Relaxed structures from a DFT study of Er on C's site in SiC (F-43m)

They can include metastable forms and reference structures, such as a clean host or a free molecule. Learned potentials proposed many of the starting structures, and made any amorphous part.

A periodic cell (C35ErSi36, charge -1), relaxed in r2SCAN:
72
Lattice="0 -4.3567 8.7134 8.7134 0 4.3567 -4.3567 8.7134 0" pbc="T T T"
C -1.14 3.337 1.005
Er 1.282 1.305 1.94
Si -2.228 4.408 2.186
Si 0.058 6.505 2.182
Si 2.755 -0.554 2.628
Si -0.59 2.74 2.652
C 3.277 5.43 3.24
C 1.074 -1.085 3.269
C -1.094 1.045 3.27
C 3.309 1.126 3.3
C 1.107 3.31 3.303
C -1.09 5.46 3.264
C 1.157 7.609 3.252
Si -2.192 2.213 4.346
Si 6.542 2.172 4.328
Si 4.368 4.365 4.331
Si 2.194 6.508 4.338
Si 0.006 0.01 4.368
Si 4.394 -0.043 4.355
Si 8.683 0.001 4.352
Si 2.199 2.212 4.408
Si -0.041 4.368 4.381
Si -2.158 6.529 4.379
C 1.099 1.113 5.432
C 5.473 1.093 5.446
C 3.292 3.29 5.441
C -3.273 5.435 5.442
C 1.097 5.447 5.425
C 5.428 5.487 5.422
C 3.218 7.571 5.429
C 3.28 -1.089 5.469
C -1.099 3.259 5.476
Si -0.013 -2.178 6.511
Si 2.194 0.023 6.508
Si 6.543 -0.02 6.513
Si -0.006 2.189 6.537
Si 4.363 2.182 6.531
Si -2.187 4.341 6.535
Si 2.188 4.374 6.525
Si 0.032 6.535 6.51
Si 4.336 6.554 6.511
C 1.072 -1.035 7.529
C -1.033 5.423 7.535
C 5.444 -1.091 7.612
C -1.093 1.088 7.598
C 3.276 1.089 7.607
C -3.284 3.254 7.594
C 1.112 3.265 7.601
C 5.391 3.288 7.611
C 3.266 5.464 7.617
Si 2.242 -2.123 8.496
Si 6.53 -2.168 8.694
Si 0.007 0.01 8.671
Si 4.364 -0.005 8.691
Si -2.187 2.188 8.671
Si 2.194 2.181 8.69
Si 0.016 4.361 8.668
Si 4.334 4.363 8.7
C -1.012 3.208 9.709
C 5.441 -3.278 9.781
C 3.276 -1.101 9.779
C 7.618 -1.087 9.78
C 1.117 1.058 9.773
C 5.435 1.088 9.785
C 3.265 3.263 9.788
Si 4.382 -2.171 10.863
Si 2.196 0.003 10.869
Si 6.532 0.007 10.869
Si 4.358 2.179 10.874
Si 2.194 4.35 10.875
C 7.604 -3.259 11.934
C 5.45 -1.088 11.962

A periodic cell (C35ErSi36, charge -1, atomic moments summing to 0.8 μB), relaxed in r2SCAN with forces of up to 0.39 eV/Å left:
72
Lattice="0 -4.3567 8.7134 8.7134 0 4.3567 -4.3567 8.7134 0" pbc="T T T"
C -1.133 3.329 1.018
Er 1.339 1.368 1.911
Si -2.23 4.411 2.17
Si 0.056 6.495 2.164
Si 2.715 -0.569 2.628
Si -0.576 2.741 2.66
C 3.278 5.433 3.244
C 1.141 7.607 3.249
C 1.056 -1.093 3.279
C -1.102 1.067 3.274
C 3.318 1.092 3.301
C 1.111 3.323 3.304
C -1.093 5.459 3.254
Si 6.543 2.17 4.331
Si 4.362 4.365 4.336
Si 2.195 6.511 4.342
Si -0.002 0.019 4.37
Si 4.404 -0.034 4.376
Si 8.699 0.002 4.359
Si 2.197 2.196 4.418
Si -0.034 4.38 4.396
Si -2.159 6.523 4.396
C 1.091 1.11 5.431
C 5.47 1.096 5.446
C 3.288 3.283 5.438
C -3.271 5.435 5.445
C 1.106 5.443 5.422
C 5.422 5.479 5.426
C 3.218 7.584 5.428
C 3.284 -1.087 5.466
C -1.1 3.257 5.472
Si -0.016 -2.177 6.508
Si 2.195 0.033 6.499
Si 6.545 -0.01 6.51
Si -0.007 2.183 6.534
Si 4.36 2.176 6.521
Si -2.184 4.343 6.532
Si 2.186 4.369 6.52
Si 0.041 6.534 6.499
Si 4.325 6.551 6.505
C 1.073 -1.027 7.523
C -1.02 5.42 7.518
C 5.447 -1.086 7.613
C -1.093 1.085 7.603
C 3.274 1.092 7.606
C -3.275 3.246 7.592
C 1.107 3.264 7.606
C 5.401 3.283 7.612
C 3.263 5.456 7.614
Si 2.265 -2.113 8.454
Si 6.534 -2.173 8.696
Si 0.009 0.013 8.677
Si 4.353 -0.003 8.696
Si -2.188 2.179 8.68
Si 2.196 2.177 8.697
Si 6.504 2.203 8.733
Si 0.01 4.365 8.676
Si 4.336 4.369 8.709
C -1.025 3.208 9.721
C 5.445 -3.279 9.777
C 3.264 -1.111 9.778
C 7.615 -1.085 9.779
C 1.117 1.063 9.775
C 5.43 1.083 9.79
C 3.267 3.263 9.788
Si 4.379 -2.188 10.857
Si 2.202 0.016 10.862
Si 6.533 0.006 10.868
Si 4.354 2.176 10.873
Si 2.194 4.357 10.869
C 7.606 -3.259 11.939
C 5.443 -1.092 11.963

A periodic cell (C35ErSi36, atomic moments summing to 0.7 μB), relaxed in r2SCAN with forces of up to 0.58 eV/Å left:
72
Lattice="0 -4.3567 8.7134 8.7134 0 4.3567 -4.3567 8.7134 0" pbc="T T T"
C -1.121 3.302 1.067
Si 0.005 2.168 2.115
Si -2.186 4.35 2.185
Si 2.174 4.36 2.195
Si 0.042 6.473 2.225
Si 2.721 -0.522 2.776
C 1.05 -1.114 3.298
C -1.116 1.12 3.289
C 3.31 1.143 3.29
C 1.08 3.291 3.269
C -1.095 5.398 3.29
C 3.247 5.449 3.282
C 1.128 7.618 3.28
Si 3.9 8.526 4.114
Si -0.021 0.043 4.345
Si 2.163 2.219 4.334
Si 4.408 -0.005 4.4
Si -2.187 2.208 4.364
Si 6.511 2.225 4.351
Si -0.012 4.335 4.372
Si 4.336 4.367 4.356
Si -2.164 6.5 4.401
Si 2.144 6.492 4.378
C 1.081 1.139 5.41
C 3.259 3.283 5.444
C 3.266 -1.077 5.481
C 5.463 1.113 5.464
C -1.112 3.282 5.472
C -3.295 5.447 5.467
C 1.048 5.439 5.467
C 5.425 5.448 5.461
C 3.176 7.559 5.499
Si -0.029 -2.138 6.509
Si 2.169 0.07 6.488
Si -0.016 2.197 6.529
Si 4.353 2.207 6.534
Si -2.213 4.369 6.531
Si 2.167 4.366 6.535
Si 4.339 6.529 6.543
Si 4.348 -2.159 6.564
Si 6.532 0.027 6.57
C 1.028 -0.969 7.522
C 5.439 -1.067 7.634
C -1.107 1.113 7.614
C 3.263 1.119 7.611
C -3.319 3.267 7.642
C 1.075 3.27 7.617
C 5.432 3.286 7.629
C -1.123 5.472 7.645
C 3.249 5.453 7.633
Si 2.324 -1.774 8.53
Si 6.524 -2.152 8.706
Si -0.031 0.026 8.713
Si 4.393 0.071 8.708
Si -2.199 2.132 8.727
Si 2.168 2.183 8.708
Si 0.023 4.356 8.709
Si 4.336 4.363 8.71
Er 1.67 -3.928 9.503
C 5.406 -3.25 9.773
C 7.602 -1.057 9.786
C 3.35 -0.975 9.824
C 1.102 1.07 9.799
C 5.441 1.146 9.81
C -1.009 3.178 9.82
C 3.243 3.277 9.787
Si 2.124 4.362 10.837
Si 4.363 -2.143 10.877
Si 6.515 0.029 10.882
Si 4.319 2.189 10.896
C 7.501 -3.192 11.873
C 5.428 -1.057 11.975

A periodic cell (C35ErSi36, charge +2, atomic moments summing to 0.7 μB), relaxed in r2SCAN with forces of up to 0.22 eV/Å left:
72
Lattice="0 -4.3567 8.7134 8.7134 0 4.3567 -4.3567 8.7134 0" pbc="T T T"
C -1.154 3.344 1.013
Er 1.191 1.176 2.029
Si -2.263 4.439 2.146
Si 0.098 6.468 2.144
Si 2.761 -0.625 2.648
Si -0.576 2.798 2.639
C 3.271 5.438 3.241
C -1.084 5.454 3.241
C 1.129 7.613 3.249
C 1.071 -1.078 3.281
C -1.086 1.12 3.27
C 3.303 1.061 3.293
C 1.113 3.29 3.292
Si 6.527 2.183 4.32
Si 4.356 4.363 4.325
Si 2.202 6.53 4.338
Si -0.007 0.02 4.404
Si 4.43 -0.024 4.404
Si 2.208 2.19 4.428
Si 0.003 4.394 4.407
Si -2.167 6.514 4.411
C 1.097 1.105 5.443
C 5.473 1.113 5.449
C 3.293 3.284 5.439
C -3.273 5.439 5.443
C 1.119 5.462 5.434
C 5.412 5.497 5.41
C 3.263 7.644 5.424
C 3.287 -1.088 5.464
C -1.086 3.269 5.454
Si -0.014 -2.164 6.502
Si 2.194 0.019 6.518
Si 6.546 0.016 6.517
Si 0 2.191 6.538
Si 4.365 2.185 6.531
Si -2.173 4.352 6.522
Si 2.193 4.367 6.529
Si 0.04 6.543 6.521
Si 4.334 6.559 6.508
C 1.069 -1.053 7.549
C 5.462 -1.075 7.607
C -1.094 1.09 7.596
C 3.278 1.09 7.605
C -3.26 3.249 7.573
C 1.107 3.267 7.603
C 5.423 3.289 7.61
C -1.043 5.429 7.555
C 3.272 5.465 7.608
Si 2.217 -2.142 8.513
Si 6.535 -2.169 8.689
Si 0.006 0.014 8.667
Si 4.357 -0.01 8.684
Si -2.184 2.179 8.671
Si 2.199 2.18 8.685
Si 0.024 4.363 8.674
Si 4.342 4.372 8.702
Si 6.482 2.208 8.756
C -1.019 3.207 9.726
C 5.447 -3.273 9.77
C 3.256 -1.131 9.78
C 7.61 -1.081 9.777
C 1.13 1.048 9.762
C 5.425 1.076 9.792
C 3.268 3.266 9.78
Si 4.38 -2.194 10.858
Si 2.204 -0.003 10.86
Si 6.526 0.002 10.876
Si 4.348 2.172 10.863
Si 2.182 4.357 10.853
C 7.595 -3.244 11.923
C 5.433 -1.092 11.957
Si 4.326 4.347 12.944

A periodic cell (C35ErSi36, charge +3), relaxed in HSE06 with forces of up to 0.18 eV/Å left:
72
Lattice="0 -4.3567 8.7134 8.7134 0 4.3567 -4.3567 8.7134 0" pbc="T T T"
C -1.164 3.303 1.054
Si -0.229 2.192 2.175
Si -2.235 4.367 2.182
Si 0.054 6.467 2.199
Si 2.638 -0.59 2.808
C 1.073 3.198 3.166
C 1.013 -1.163 3.348
C -1.162 1.078 3.298
C 3.297 1.09 3.268
C -1.114 5.416 3.272
C 3.241 5.43 3.256
C 1.101 7.609 3.274
Si 8.474 -0.011 4.348
Si 2.156 2.191 4.329
Si 6.475 2.205 4.346
Si -0.032 4.308 4.333
Si 2.157 6.498 4.348
Si -0.047 0.01 4.369
Si 4.419 -0.006 4.397
Si 4.323 4.365 4.355
Si -2.223 6.427 4.447
C 3.239 -1.096 5.443
C 1.042 1.141 5.391
C 3.243 3.261 5.42
C 1.084 5.397 5.402
C 5.439 1.105 5.467
C -1.123 3.275 5.459
C -3.321 5.403 5.5
C 5.405 5.456 5.455
C 3.194 7.597 5.481
Si 2.135 0.105 6.442
Si -0.053 -2.172 6.523
Si -0.038 2.193 6.534
Si 4.337 2.199 6.526
Si 2.169 4.339 6.524
Si 0.056 6.52 6.486
Si 4.315 6.516 6.543
Si 6.494 -0.004 6.556
Si -2.213 4.347 6.557
C 1.01 -1.011 7.537
C 5.435 -1.094 7.626
C -1.126 1.12 7.633
C 3.249 1.104 7.608
C 1.078 3.249 7.611
C 5.413 3.274 7.628
C -1.067 5.436 7.616
C 3.237 5.432 7.625
C -3.304 3.339 7.727
Si 2.629 -1.598 8.083
Si 6.53 -2.172 8.703
Si -0.042 0.024 8.706
Si 4.405 0.069 8.703
Si 2.169 2.177 8.71
Si 6.49 2.206 8.734
Si 0.071 4.335 8.707
Si 4.317 4.342 8.717
Si -2.215 2.177 8.752
Er 2.082 -3.276 9.801
C 5.446 -3.269 9.793
C 3.288 -1.087 9.755
C 7.583 -1.076 9.806
C 1.087 1.064 9.78
C 5.425 1.133 9.84
C -1.064 3.253 9.843
C 3.242 3.262 9.812
Si 4.428 -2.16 10.882
Si 2.164 -0.008 10.856
Si 6.513 0.025 10.9
Si 4.317 2.199 10.919
Si 2.155 4.346 10.88
C 7.545 -3.232 11.963
C 5.412 -1.059 11.979

A periodic cell (C35ErSi36, charge +2, net moment 1 μB), relaxed in HSE06 with forces of up to 0.25 eV/Å left:
72
Lattice="0 -4.3567 8.7134 8.7134 0 4.3567 -4.3567 8.7134 0" pbc="T T T"
C -1.163 3.308 1.066
Si -0.177 2.214 2.201
Si -2.231 4.367 2.181
Si 0.044 6.469 2.196
Si 2.628 -0.579 2.797
C 1.066 3.259 3.229
C 1.009 -1.163 3.349
C -1.16 1.082 3.299
C 3.293 1.096 3.279
C -1.119 5.424 3.277
C 3.242 5.43 3.253
C 1.095 7.609 3.271
Si 8.56 -0.025 4.329
Si 2.15 2.209 4.338
Si -0.05 0.012 4.365
Si 4.414 -0.004 4.399
Si 6.497 2.196 4.35
Si -0.027 4.33 4.353
Si 4.326 4.365 4.354
Si -2.228 6.431 4.447
Si 2.164 6.507 4.35
C 3.235 -1.093 5.446
C 1.041 1.141 5.392
C 3.246 3.267 5.43
C 1.08 5.417 5.419
C 5.443 1.103 5.467
C -1.12 3.274 5.454
C -3.321 5.4 5.5
C 5.406 5.457 5.455
C 3.206 7.594 5.463
Si 2.133 0.103 6.444
Si -0.056 -2.18 6.528
Si 6.515 -0.004 6.546
Si -0.041 2.193 6.533
Si 4.341 2.201 6.527
Si 2.164 4.346 6.529
Si 0.05 6.525 6.492
Si 4.312 6.52 6.536
Si -2.219 4.326 6.554
C 1.008 -1.012 7.539
C 5.44 -1.094 7.62
C -1.121 1.11 7.629
C 3.246 1.107 7.604
C -3.307 3.261 7.649
C 1.069 3.254 7.614
C 5.415 3.274 7.629
C -1.082 5.428 7.615
C 3.238 5.433 7.627
Si 2.623 -1.607 8.088
Si 6.527 -2.174 8.704
Si -0.046 0.017 8.709
Si 4.403 0.063 8.691
Si -2.223 2.171 8.73
Si 2.163 2.179 8.706
Si 6.496 2.198 8.727
Si 0.046 4.339 8.712
Si 4.317 4.34 8.717
C 5.44 -3.272 9.793
Er 2.035 -3.241 9.84
C 3.286 -1.08 9.759
C 7.585 -1.08 9.805
C 1.084 1.064 9.779
C 5.426 1.115 9.82
C -1.08 3.251 9.835
C 3.238 3.256 9.805
Si 4.418 -2.162 10.883
Si 2.159 -0.002 10.871
Si 6.512 0.019 10.896
Si 4.325 2.178 10.898
Si 2.159 4.345 10.883
C 7.552 -3.248 11.958
C 5.419 -1.067 11.982

A periodic cell (C35ErSi36, charge +1), relaxed in HSE06 with forces of up to 0.14 eV/Å left:
72
Lattice="0 -4.3567 8.7134 8.7134 0 4.3567 -4.3567 8.7134 0" pbc="T T T"
C -1.153 3.35 1.014
Er 1.317 1.296 1.934
Si -2.258 4.437 2.149
Si 0.091 6.473 2.146
Si 2.737 -0.614 2.646
Si -0.565 2.766 2.625
C 3.272 5.436 3.24
C -1.091 5.461 3.243
C 1.127 7.606 3.248
C 1.064 -1.081 3.272
C -1.086 1.108 3.26
C 3.319 1.055 3.301
C 1.105 3.31 3.296
Si 8.687 0.003 4.349
Si 6.537 2.176 4.324
Si 4.356 4.364 4.327
Si 2.19 6.513 4.341
Si 0.004 0.029 4.375
Si 4.432 -0.031 4.402
Si 2.201 2.189 4.418
Si -0.013 4.388 4.405
Si -2.176 6.514 4.41
C 1.097 1.112 5.436
C 3.291 3.28 5.437
C -3.275 5.437 5.448
C 1.104 5.447 5.429
C 5.409 5.494 5.416
C 3.213 7.592 5.425
C 3.284 -1.091 5.462
C 5.475 1.105 5.453
C -1.098 3.263 5.454
Si -0.02 -2.169 6.512
Si 2.191 0.028 6.51
Si 6.548 -0.003 6.516
Si -0.003 2.189 6.534
Si 4.366 2.181 6.529
Si -2.186 4.344 6.536
Si 2.189 4.365 6.525
Si 0.039 6.534 6.518
Si 4.319 6.559 6.504
C 1.066 -1.032 7.529
C -1.032 5.421 7.539
C 5.453 -1.082 7.611
C -1.097 1.093 7.598
C 3.279 1.09 7.607
C -3.277 3.253 7.592
C 1.105 3.264 7.603
C 5.423 3.287 7.61
C 3.269 5.456 7.611
Si 2.236 -2.116 8.481
Si 6.536 -2.17 8.691
Si 0.006 0.016 8.663
Si 4.355 -0.016 8.692
Si -2.194 2.185 8.673
Si 2.199 2.181 8.685
Si 0.021 4.363 8.674
Si 4.341 4.368 8.706
Si 6.486 2.197 8.75
C -1.022 3.21 9.73
C 5.45 -3.277 9.775
C 3.265 -1.124 9.784
C 7.616 -1.078 9.772
C 1.127 1.052 9.762
C 5.425 1.078 9.79
C 3.268 3.263 9.783
Si 4.39 -2.194 10.864
Si 2.206 0.004 10.864
Si 6.53 0.002 10.871
Si 4.354 2.181 10.876
Si 2.192 4.358 10.868
C 7.602 -3.255 11.939
C 5.439 -1.091 11.961

A periodic cell (C35ErSi36, net moment 1 μB), relaxed in HSE06 with forces of up to 0.15 eV/Å left:
72
Lattice="0 -4.3567 8.7134 8.7134 0 4.3567 -4.3567 8.7134 0" pbc="T T T"
C -1.146 3.343 1.012
Er 1.307 1.305 1.923
Si -2.245 4.425 2.165
Si 0.073 6.483 2.16
Si 2.745 -0.584 2.641
Si -0.582 2.754 2.644
C 3.272 5.428 3.239
C 1.14 7.605 3.245
C 1.069 -1.087 3.272
C -1.095 1.079 3.27
C 3.319 1.089 3.302
C 1.103 3.313 3.297
C -1.092 5.458 3.254
Si 6.54 2.175 4.329
Si 4.362 4.365 4.331
Si 2.189 6.507 4.336
Si 4.319 8.703 4.346
Si 0.005 0.019 4.368
Si 4.42 -0.038 4.381
Si 2.199 2.202 4.408
Si -0.028 4.38 4.395
Si -2.165 6.523 4.397
C 1.096 1.114 5.429
C 3.29 3.284 5.437
C -3.271 5.438 5.447
C 1.099 5.446 5.427
C 5.416 5.49 5.422
C 3.207 7.577 5.426
C 3.286 -1.087 5.467
C 5.475 1.098 5.451
C -1.099 3.262 5.468
Si -0.016 -2.174 6.512
Si 2.193 0.029 6.503
Si 6.547 -0.011 6.516
Si -0.002 2.19 6.535
Si 4.367 2.183 6.527
Si -2.189 4.343 6.54
Si 2.188 4.369 6.523
Si 0.041 6.539 6.514
Si 4.324 6.561 6.506
C 1.068 -1.028 7.524
C -1.026 5.423 7.533
C 5.45 -1.083 7.618
C -1.094 1.095 7.6
C 3.278 1.092 7.603
C -3.281 3.248 7.593
C 1.112 3.263 7.603
C 5.407 3.288 7.612
C 3.27 5.455 7.613
Si 2.241 -2.115 8.476
Si 6.537 -2.171 8.692
Si 0.005 0.012 8.668
Si 4.358 -0.004 8.694
Si -2.192 2.188 8.678
Si 2.195 2.176 8.69
Si 6.498 2.205 8.735
Si 0.02 4.36 8.671
Si 4.34 4.366 8.709
C -1.018 3.213 9.722
C 5.445 -3.276 9.778
C 3.274 -1.117 9.775
C 7.618 -1.081 9.776
C 1.122 1.051 9.769
C 5.431 1.083 9.792
C 3.264 3.262 9.784
Si 4.388 -2.18 10.867
Si 2.204 -0.002 10.862
Si 6.534 0.006 10.873
Si 4.352 2.179 10.876
Si 2.193 4.354 10.871
C 7.601 -3.256 11.937
C 5.447 -1.087 11.963

A periodic cell (C35ErSi36, charge -1), relaxed in HSE06 with forces of up to 0.15 eV/Å left:
72
Lattice="0 -4.3567 8.7134 8.7134 0 4.3567 -4.3567 8.7134 0" pbc="T T T"
C -1.141 3.338 1.007
Er 1.278 1.309 1.922
Si -2.231 4.406 2.186
Si 0.057 6.5 2.18
Si 2.754 -0.555 2.631
Si -0.594 2.741 2.654
C 3.275 5.422 3.241
C 1.075 -1.09 3.269
C -1.095 1.046 3.271
C 3.313 1.124 3.297
C 1.102 3.314 3.3
C -1.094 5.46 3.266
C 1.155 7.605 3.25
Si -2.19 2.216 4.349
Si 6.542 2.172 4.33
Si 4.37 4.363 4.332
Si 2.189 6.5 4.335
Si 4.315 8.698 4.345
Si 0.009 0.011 4.366
Si 4.396 -0.046 4.354
Si 2.195 2.211 4.402
Si -0.045 4.367 4.384
Si -2.159 6.532 4.385
C 1.096 1.117 5.432
C 5.472 1.09 5.442
C 3.29 3.286 5.437
C -3.27 5.436 5.445
C 1.093 5.443 5.426
C 5.426 5.484 5.427
C 3.207 7.565 5.426
C 3.283 -1.087 5.472
C -1.102 3.262 5.483
Si -0.009 -2.176 6.514
Si 2.196 0.029 6.505
Si 6.545 -0.018 6.51
Si -0.004 2.192 6.54
Si 4.367 2.182 6.525
Si -2.189 4.345 6.545
Si 2.189 4.372 6.521
Si 0.037 6.538 6.511
Si 4.333 6.557 6.507
C 1.073 -1.027 7.527
C -1.026 5.426 7.536
C 5.446 -1.085 7.615
C -1.093 1.093 7.601
C 3.279 1.093 7.606
C -3.285 3.247 7.592
C 1.117 3.266 7.604
C 5.388 3.286 7.614
C 3.266 5.462 7.615
Si 2.244 -2.116 8.491
Si 6.535 -2.165 8.693
Si 0.005 0.01 8.673
Si 4.367 0.002 8.694
Si -2.19 2.188 8.678
Si 2.193 2.177 8.694
Si 0.018 4.358 8.671
Si 4.336 4.366 8.703
C -1.013 3.209 9.713
C 5.445 -3.276 9.778
C 3.282 -1.102 9.775
C 7.623 -1.085 9.78
C 1.116 1.057 9.775
C 5.439 1.093 9.788
C 3.265 3.263 9.786
Si 4.386 -2.169 10.864
Si 2.198 -0.001 10.864
Si 6.537 0.009 10.869
Si 4.351 2.175 10.876
Si 2.193 4.348 10.874
C 7.602 -3.259 11.933
C 5.454 -1.086 11.961

A periodic cell (C35ErSi36, charge +1, net moment 2 μB), relaxed in HSE06 with forces of up to 0.17 eV/Å left:
72
Lattice="0 -4.3567 8.7134 8.7134 0 4.3567 -4.3567 8.7134 0" pbc="T T T"
C -1.16 3.351 1.009
Er 1.131 1.134 2.033
Si -2.257 4.438 2.159
Si 0.092 6.468 2.156
Si 2.771 -0.592 2.634
Si -0.58 2.783 2.637
C 3.271 5.436 3.242
C 1.085 -1.087 3.287
C -1.092 1.098 3.284
C 3.3 1.09 3.29
C 1.11 3.289 3.29
C -1.081 5.452 3.251
C 1.136 7.615 3.25
Si 6.527 2.187 4.323
Si 4.359 4.366 4.327
Si 2.206 6.535 4.337
Si -0.005 0.009 4.406
Si 4.418 -0.024 4.389
Si 2.206 2.2 4.412
Si -0.001 4.394 4.399
Si -2.158 6.513 4.402
C 1.1 1.106 5.44
C 3.292 3.288 5.438
C -3.271 5.435 5.445
C 1.12 5.469 5.435
C 5.413 5.502 5.412
C 3.269 7.648 5.425
C 3.287 -1.089 5.464
C 5.475 1.111 5.451
C -1.083 3.27 5.457
Si -0.009 -2.169 6.502
Si 2.196 0.016 6.517
Si 6.543 0.013 6.522
Si 0.001 2.193 6.536
Si 4.364 2.189 6.531
Si -2.172 4.35 6.522
Si 2.195 4.372 6.527
Si 0.036 6.546 6.522
Si 4.342 6.562 6.514
C 1.073 -1.057 7.552
C 5.46 -1.076 7.609
C -1.091 1.09 7.593
C 3.28 1.09 7.604
C -3.263 3.246 7.57
C 1.113 3.268 7.601
C 5.415 3.291 7.611
C -1.045 5.43 7.559
C 3.273 5.47 7.61
Si 2.218 -2.145 8.538
Si 6.533 -2.169 8.69
Si 0.005 0.011 8.669
Si 4.361 -0.004 8.686
Si -2.181 2.18 8.671
Si 2.197 2.179 8.685
Si 6.495 2.211 8.742
Si 0.021 4.358 8.672
Si 4.341 4.369 8.701
C -1.007 3.196 9.721
C 5.443 -3.273 9.771
C 3.27 -1.117 9.774
C 7.611 -1.085 9.782
C 1.132 1.044 9.763
C 5.428 1.081 9.792
C 3.265 3.266 9.781
Si 4.375 -2.185 10.858
Si 2.205 -0.012 10.861
Si 6.528 0.004 10.876
Si 4.348 2.169 10.862
Si 2.178 4.354 10.854
C 7.59 -3.243 11.918
C 5.436 -1.089 11.957
Si 4.317 4.341 12.924

A periodic cell (C35ErSi36, charge +4, net moment 1 μB), relaxed in DD-RSH-CAM with forces of up to 0.29 eV/Å left:
72
Lattice="0 -4.3567 8.7134 8.7134 0 4.3567 -4.3567 8.7134 0" pbc="T T T"
C -1.165 3.309 1.054
Si -0.244 2.201 2.185
Si -2.241 4.373 2.177
Si 0.067 6.458 2.189
Si 2.642 -0.606 2.804
C 1.077 3.195 3.164
C 1.023 -1.159 3.343
C -1.166 1.074 3.302
C 3.286 1.072 3.27
C -1.116 5.432 3.268
C 3.241 5.431 3.256
C 1.09 7.609 3.273
Si 8.463 -0.021 4.341
Si 2.153 2.188 4.334
Si 6.479 2.209 4.345
Si -0.031 4.31 4.329
Si 2.16 6.496 4.348
Si -0.049 0.01 4.37
Si 4.435 0 4.414
Si 4.322 4.363 4.355
Si -2.228 6.415 4.46
C 3.24 -1.096 5.444
C 1.033 1.143 5.391
C 3.243 3.255 5.422
C 1.091 5.389 5.397
C 5.447 1.11 5.47
C -1.124 3.281 5.457
C -3.33 5.4 5.5
C 5.402 5.456 5.451
C 3.19 7.593 5.486
Si 2.13 0.119 6.429
Si -0.054 -2.175 6.522
Si -0.043 2.197 6.536
Si 4.338 2.197 6.528
Si 2.174 4.336 6.524
Si 0.074 6.513 6.468
Si 4.316 6.511 6.54
Si 6.494 -0.004 6.559
Si -2.216 4.352 6.553
C 1.023 -1.018 7.545
C 5.421 -1.097 7.627
C -1.124 1.118 7.632
C 3.247 1.089 7.61
C 1.079 3.25 7.611
C 5.414 3.274 7.627
C 3.237 5.433 7.624
C -1.077 5.455 7.615
C -3.296 3.344 7.729
Si 2.648 -1.57 8.075
Si 6.532 -2.174 8.705
Si -0.041 0.026 8.706
Si 4.418 0.081 8.713
Si -2.218 2.17 8.749
Si 2.17 2.178 8.71
Si 6.489 2.208 8.737
Si 0.076 4.341 8.705
Si 4.313 4.34 8.714
Er 2.064 -3.275 9.809
C 5.446 -3.269 9.792
C 3.281 -1.09 9.758
C 7.585 -1.076 9.806
C 1.092 1.061 9.774
C 5.429 1.135 9.847
C -1.073 3.255 9.84
C 3.242 3.261 9.813
Si 4.434 -2.167 10.886
Si 2.166 -0.004 10.858
Si 6.516 0.023 10.902
Si 4.317 2.2 10.921
Si 2.154 4.348 10.878
C 7.543 -3.231 11.961
C 5.412 -1.062 11.979

A periodic cell (C35ErSi36, charge +3), relaxed in DD-RSH-CAM with forces of up to 0.18 eV/Å left:
72
Lattice="0 -4.3567 8.7134 8.7134 0 4.3567 -4.3567 8.7134 0" pbc="T T T"
C -1.166 3.305 1.054
Si -0.233 2.196 2.179
Si -2.236 4.368 2.182
Si 0.055 6.467 2.199
Si 2.643 -0.594 2.813
C 1.074 3.199 3.167
C 1.013 -1.162 3.346
C -1.163 1.077 3.3
C 3.298 1.09 3.27
C -1.115 5.415 3.271
C 3.241 5.43 3.257
C 1.102 7.609 3.274
Si 8.47 -0.015 4.343
Si 2.157 2.191 4.33
Si 6.476 2.205 4.346
Si -0.033 4.308 4.333
Si 2.157 6.497 4.348
Si -0.046 0.011 4.37
Si 4.42 -0.006 4.398
Si 4.323 4.365 4.355
Si -2.224 6.427 4.448
C 3.238 -1.095 5.443
C 1.042 1.142 5.391
C 3.244 3.261 5.421
C 1.084 5.397 5.401
C 5.44 1.105 5.468
C -1.123 3.274 5.459
C -3.322 5.403 5.499
C 5.404 5.457 5.455
C 3.193 7.596 5.482
Si 2.135 0.105 6.442
Si -0.053 -2.172 6.523
Si -0.039 2.193 6.535
Si 4.337 2.199 6.527
Si 2.169 4.339 6.524
Si 0.057 6.52 6.486
Si 4.316 6.516 6.543
Si 6.495 -0.004 6.557
Si -2.213 4.347 6.556
C 1.01 -1.012 7.538
C 5.436 -1.094 7.626
C -1.125 1.119 7.633
C 3.249 1.104 7.608
C 1.079 3.249 7.611
C 5.413 3.274 7.628
C -1.067 5.435 7.614
C 3.237 5.432 7.625
C -3.303 3.338 7.726
Si 2.634 -1.594 8.079
Si 6.531 -2.172 8.703
Si -0.041 0.024 8.706
Si 4.405 0.069 8.703
Si 2.169 2.177 8.709
Si 6.489 2.206 8.735
Si 0.071 4.335 8.706
Si 4.317 4.342 8.716
Si -2.215 2.176 8.752
Er 2.076 -3.277 9.802
C 5.446 -3.269 9.792
C 3.288 -1.086 9.756
C 7.583 -1.076 9.806
C 1.087 1.064 9.779
C 5.425 1.133 9.841
C -1.063 3.252 9.843
C 3.242 3.262 9.812
Si 4.428 -2.16 10.882
Si 2.164 -0.008 10.855
Si 6.513 0.025 10.901
Si 4.316 2.198 10.918
Si 2.154 4.346 10.879
C 7.544 -3.232 11.961
C 5.413 -1.06 11.979
